Calculated properties

Task: estimate the r2SCAN result for rhombohedral Mg3Rh3Sn [R-3m, No. 166].
Answer: L* 83, a* coordinate in CIELAB color space -4, CIE 1976 b* coordinate 4 and C* value in CIELAB color space 6

Q: What does r²SCAN with spin–orbit coupling give for Ca2BeP2 [Cmc21]?
A: The energy separation of the spin-split valence bands is 0.00 meV, the spin-splitting parameter α of the valence band is 0.07 eV Å and the spin splitting ΔCB is 1 meV.

Task: estimate the r2SCAN result for rhombohedral O13Pb4ScTa3 [R3m, No. 160].
Answer: number of electrons in occupied 6s states per Pb atom 1.8, occupied Pb 6s band centre relative to the VBM -5.51 eV, number of electrons in occupied 6p states per Pb atom 0.9, occupied Pb 6p band centre relative to the VBM -2.88 eV, number of electrons in occupied 3d states per Sc atom 1.1 and occupied Sc 3d band centre relative to the VBM -2.34 eV

Q: What does HSE06 give for Sr2C2At [C2/c]?
A: The calculated band gap is 0.00 eV.

Q: What does r²SCAN+rVV10 give for LiSrIn2Br5 [Cmc21]?
A: The first-neighbor distance r(Li–Br) is 2.47 Å, the first-neighbor distance r(Sr–Br) is 3.02 Å and the first-neighbor distance r(In–Br) is 3.19 Å.

In experiments on Li3AlH6 (R-3), the formation enthalpy is -311 kJ/mol (most negative of the experimental literature values in a review).
Task: estimate the r2SCAN result for monoclinic lithium hexahydroaluminate (Li3AlH6) [P21/c, No. 14].
Answer: enthalpy of formation -0.33 eV atom⁻¹

Q: What does r2SCAN give for trigonal Pd3Zn2Zr [P-3m1, No. 164]?
A: The number of electrons in occupied 4d states per Zr atom is 3.0, the Zr 4d-band center vs. EF (occupied states) is -2.95 eV, the number of electrons in occupied 4d states per Pd atom is 9.4, the Pd 4d-band center vs. EF (occupied states) is -3.54 eV, the number of electrons in occupied 3d states per Zn atom is 10 and the Zn 3d-band center vs. EF (occupied states) is -7.38 eV.

Q: What does r2SCAN give for orthorhombic Mg2Pt2Sn [Immm, No. 71]?
A: The ρλ along the worst axis is 19.8 ×10⁻¹⁶ Ω m².